Calculated properties

We ran r²SCAN on rock-salt PbSe (Fm-3m) (-1.2% biaxial strain in the (110) plane) (remark: without LO-TO splitting) and found that its highest Γ-point phonon frequency is 50 cm-1. Experimentally, unstrained PbSe (NaCl type, Fm-3m) has a zone-centre TO phonon of 44 cm⁻¹ (77 K).
When the La-Sc-Ga compound LaSc2Ga3 (P4/mmm) (biaxially strained by +1.6% in the (001) plane) is calculated with r²SCAN, the out-of-plane strain normal to (001) is -1.559 %.
When the lead cadmium sulfide Pb6CdS7 (I4/mmm) is calculated with r²SCAN-L, the formation energy is -0.70 eV per atom.
When Sr2CP2BrI (Cm) is calculated with LDA, the directionally averaged hole effective mass (harmonic mean) is 0.628 m_0.
We ran r²SCAN on MgZn3S2Se2 (R3m) (-1% uniaxial strain along [0001]) and found that its a is 3.956 Å, its unit-cell parameter c is 38.59 Å, its mass per unit volume is 4.213 g cm⁻³, its mean nearest-neighbour (NN) spacing is 2.395 Å, its distance from sulfur to the closest atom in its first coordination shell is 2.325 Å and its maximum first-shell bond length around sulfur is 2.439 Å.
When the hafnium platinum thallium antimonide Hf2Pt2TlSb (I-42d) is calculated with r²SCAN, the directionally averaged hole effective mass (harmonic mean) is 0.349 m_0.
We ran r²SCAN on the Ca-Cd-Pd-Pt compound CaCd2PdPt (Cmcm) (at the lattice parameters of CaMg2PdPt) and found that its minimum optical phonon frequency ω_min at the Γ point (imaginary modes negative) is 17.30 cm-1.
When Pb5Se3Te2 (Immm) is calculated with PET-OMat-S (machine-learned potential), the average volume per atom is 32.2 Å3/atom.
We ran optB88-vdW on Hf3ZrCN3 (Pmm2) and found that its formation energy is -1.78 eV per atom.
When RuO4 (I-42m) (at 6 GPa) is calculated with LDA, the average volume per atom is 11.5 Å3/atom.
We ran RPA@r²SCAN on ZrSi (F-43m) and found that its formation energy is 0.50 eV per atom. As measured, ZrSi (phase not stated) has a formation enthalpy of -155 kJ/mol, or -0.802 eV/atom (298 K).
We ran r²SCAN on CdMg2Zn2STe4 (Cm) and found that its directionally averaged hole effective mass (harmonic mean) is 0.500 m_0, its frequency of the highest optical mode at Γ in the computed cell is 334.9 cm-1 and its enthalpy of mixing ΔH_mix from the Imm2 end members CdZn4STe4 and CdMg4STe4 is 10.22 meV per atom.
We ran r²SCAN+D3(BJ) on K2AlTlTe4 (I-42m) and found that its electron effective mass m* is 0.33 m_0.
When the cesium copper carbide CsCuC2 (P42/mmc) (uniaxial [110] strain of +1.5%) is calculated with r²SCAN, the εs is 6.8.
We ran SevenNet-l3i5 (machine-learned potential) on Mn3Fe5 (R32) (remark: doubtful: it relaxed to a cell whose proportions differ from the given one's by over 8%) and found that its formation energy is 0.04 eV per atom.
When the Fe-Co-Pt compound FeCo2Pt (P4/mmm) is calculated with HSE (remark: without LO-TO splitting), the highest Γ-point phonon frequency is 244 cm-1.
We ran HSE on the La-Zn-Sn compound La2ZnSn (Pmm2) and found that its average volume per atom is 28.9 Å3/atom.
When cubic double perovskite Ba2ZnWO6 (biaxially strained by +2.4% in the (110) plane) is calculated with BLYP, the average volume per atom is 15.0 Å3/atom. In the lab, unstrained Ba2ZnWO6 (Fm-3m) shows a volume of 13.37 Å³/atom (diffraction).
We ran EV93 on Sc2B2AlN5 (R3m) and found that its relative permittivity εr (electronic contribution, averaged over directions) is 9.616 and its static refractive index n(0) averaged over directions is 3.101.
When the calcium copper oxide Ca2CuO3 (Immm) (uniaxial [001] strain of +0.5%) is calculated with PET-MAD-S 1.6 (machine-learned potential) (remark: without LO-TO splitting), the highest Γ-point phonon frequency is 661 cm-1. Measurements on unstrained Ca2CuO3 (Immm) find a highest zone-centre phonon of 670 cm⁻¹ (powder, FTIR transmission).
When AcSBr (P4/nmm) (uniaxially strained by +2.4% along [001], zero transverse strain) is calculated with vdW-DF2, the ΔE vs. the undeformed cell is 4.340 meV per atom and the uniaxial stress (+ tensile, − compressive) is 1.760 GPa.
When the Pd-Al-In compound Pd9AlIn2 (Immm) (+2.4% (001) biaxial strain, out-of-plane dimension fixed) is calculated with TM, the electronic density of states near the Fermi level (within about 0.4 eV) is 0.577 states/eV per atom.
We ran PET-OMAD-S (machine-learned potential) on the titanium niobium boride TiNb3B4 (Pmm2) and found that its bulk modulus B is 220 GPa.
When the barium palladium hydride BaPdH6 (R-3m) is calculated with r²SCAN (remark: without LO-TO splitting), the highest Γ-point phonon frequency is 2016 cm-1.
We ran HSE on the Sc-Ni-Al compound ScNi2Al (P4/mmm) (remark: doubtful: it includes the strain energy of another functional's geometry) and found that its formation energy is -0.58 eV per atom.
We ran r²SCAN+SOC on the cadmium yttrium carbide CdY3C (Pm-3m) (at the lattice parameters of MgY3C) (remark: doubtful: the average over energy may be far from the value at the Fermi level itself, and can even change the other way) and found that its electronic density of states near the Fermi level (within about 0.2 eV) is 1.307 states/eV per atom.
When the lanthanum carbide La4C3 (I-43d) is calculated with r²SCAN, the formation energy is -0.15 eV per atom.
We ran GGA-PBEsol on the Ba-Cu-Al compound BaCuAl6 (P4/mmm) and found that its electronic density of states near the Fermi level (within about 0.2 eV) is 0.273 states/eV per atom, its G_Hill is 44.54 GPa, its VRH Young's modulus is 109.6 GPa, its C11 is 122.1 GPa, its C12 is 22.25 GPa and its C13 is 46.79 GPa.
We ran r²SCAN on InAl3P2Sb2 (Cm) (remark: without LO-TO splitting) and found that its highest Γ-point phonon frequency is 425 cm-1.
When Cd3TeS2 (C2) is calculated with optB88-vdW (remark: doubtful: it includes the strain energy of another functional's geometry), the enthalpy of mixing ΔH_mix from the P3121 end members CdTe and CdS is 28.55 meV per atom.
We ran GGA-PBEsol on GeSb2Se2Te2 (R-3m) (biaxially strained by +1% in the (10-10) plane) and found that its electronic density of states near the Fermi level (within about 0.2 eV) is 0.128 states/eV per atom, its ΔE vs. the undeformed cell is 1.586 meV per atom and its mean in-plane stress σ∥ (positive = tensile) is 0.919 GPa.
When the yttrium gallium aluminum nitride YGaAl2N4 (P-42m) is calculated with GGA-PBEsol, the bulk modulus B is 165 GPa.